First-principles data

r2SCAN run on hcp Hf (P63/mmc), at 2 GPa finished: electrical resistivity at 300 K = 27 micro-ohm cm; vs experimental value: Hf (hcp, P63/mmc) at ambient pressure: resistivity = 29.6 μΩ cm
PBE run on FeSi-type AlPt, pressurized to 3 GPa finished: average DOS within approximately ±0.2 eV of the Fermi level = 0.162 states/eV per atom
PET-OMat-S (machine-learned potential) run on YNiSb (F-43m), +1.5% uniaxial strain along [001] finished: mean phonon thermal conductivity κph at a temperature of 300 K = 7.543 W/m-K, phonon thermal conductivity perpendicular to the c-axis at room temperature = 7.784 W/m-K, lattice thermal conductivity κL along c at room temperature = 7.060 W/m-K, average lattice thermal conductivity of the isotopically pure crystal at room temperature = 7.738 W/m-K; vs experimental value: unstrained YNiSb (F-43m): thermal conductivity = 2.3 W/(m K) (300 K, lattice part)
r2SCAN run on YZn5 (P6/mmm) finished: average DOS within approximately ±0.2 eV of the Fermi level = 0.294 states/eV per atom
PBE0@PBE run on HfSiO4 (I41/amd) finished: calculated E_gap = 8.2 eV; vs experimental value: HfSiO4 (amorphous): band gap = 6.0 eV
PBEsol run on rhombohedral Bi (R-3m), at 4 GPa finished: change in cell volume = -7.737 %
MS2 run on ScAu2Mg (Fm-3m) finished: average DOS within approximately ±0.2 eV of the Fermi level = 0.471 states/eV per atom, Fermi velocity averaged over the Fermi surface = 7.939 10⁵ m/s
PBEsol run on SnSrGe (P-6m2) finished: lowest ω_opt(Γ) (< 0 if imaginary) = 36.19 cm⁻¹
PET-MAD-S 1.6 (machine-learned potential) run on Sc2InN3 (P-3m1) finished: cell volume per atom = 12 Å^3/atom
PET-MAD-S 1.6 (machine-learned potential) run on Sr3NBi (Pm-3m) finished: mean phonon thermal conductivity κph at a temperature of 300 K = 2.919 W/m-K, average lattice thermal conductivity of the isotopically pure crystal at room temperature = 2.926 W/m-K
PBEsol run on GaSrSiH (P3m1), +3.6% (0001) biaxial strain finished: cell volume per atom = 19 Å^3/atom; vs experimental value: unstrained GaSrSiH (P3m1): volume = 19.00 Å³/atom (diffraction)
r2SCAN run on rock-salt TiN (Fm-3m), +3.6% uniaxial strain along [001], other dimensions held finished: electrical resistivity at 300 K = 22 micro-ohm cm; vs experimental value: unstrained TiN (NaCl type, Fm-3m): resistivity = 22 μΩ cm
LDA run on B1 zirconium carbide finished: average DOS within approximately ±0.2 eV of the Fermi level = 0.152 states/eV per atom, Fermi velocity averaged over the Fermi surface = 5.624 10⁵ m/s, direction-averaged ωp = 3.217 eV, bulk resistivity × MFP, directional mean = 30.60 10⁻¹⁶ Ω m²
revTPSS run on Al2GaN3 (I4/mmm), uniaxially strained by +3% along [100], zero transverse strain (remark: doubtful) finished: CBM effective mass = 0.35 m₀
PBEsol run on HfTi3C4 (P4/mmm) finished: K0 = 257 GPa
Stillinger-Weber (force field) run on ZnCdS2 (P-4m2) finished: cell volume per atom = 22 Å^3/atom
PBEsol run on fcc aluminum finished: cell volume per atom = 16 Å^3/atom; vs experimental value: volume = 16.60 Å³/atom (diffraction)
PBE run on Al3Cu2 (P-3m1), -1% (0001) biaxial strain finished: average DOS within approximately ±0.2 eV of the Fermi level = 0.237 states/eV per atom
PBEsol run on NbTa (P4/nmm) finished: mass density = 12.94 g/cm³, average nearest-neighbor distance = 2.832 Å, lattice parameter a = 3.273 Å, cell length c = 6.563 Å, average of the 8 shortest interatomic distances from the Nb site = 2.832 Å
EAM (force field) run on TiCuAl (I4mm) (remark: doubtful: it relaxed to a cell whose proportions differ from the given one's by over 8%) finished: cell volume per atom = 16 Å^3/atom
r2SCAN run on diniobium carbide (P-3m1) finished: average DOS within approximately ±0.2 eV of the Fermi level = 0.332 states/eV per atom, Fermi velocity averaged over the Fermi surface = 3.367 10⁵ m/s, direction-averaged ωp = 3.106 eV, Drude plasma frequency for light polarized in the basal plane = 3.011 eV, unscreened plasma frequency along c = 3.289 eV, bulk resistivity × MFP, directional mean = 25.45 10⁻¹⁶ Ω m²
LDA run on C49 zirconium disilicide finished: average DOS within approximately ±0.2 eV of the Fermi level = 0.223 states/eV per atom
vdW-DF-cx run on In2ScAlN4 (R3m) finished: directionally averaged hole effective mass (harmonic mean) = 0.704 m₀
PBEsol run on hexagonal close-packed ruthenium, pressurized to 4.5 GPa finished: lattice parameter a = 2.677 Å, cell length c = 4.233 Å, mass density = 12.78 g/cm³, average nearest-neighbor distance = 2.621 Å, minimum first-shell coordination distance d_min of Ru = 2.621 Å, longest Ru bond length in the first coordination shell = 2.677 Å; vs experimental value: Ru (P63/mmc) at ambient pressure: density = 12.36 g/cm³ (298 K, X-ray); Ru (hcp, P63/mmc) at ambient pressure: a = 2.71 Å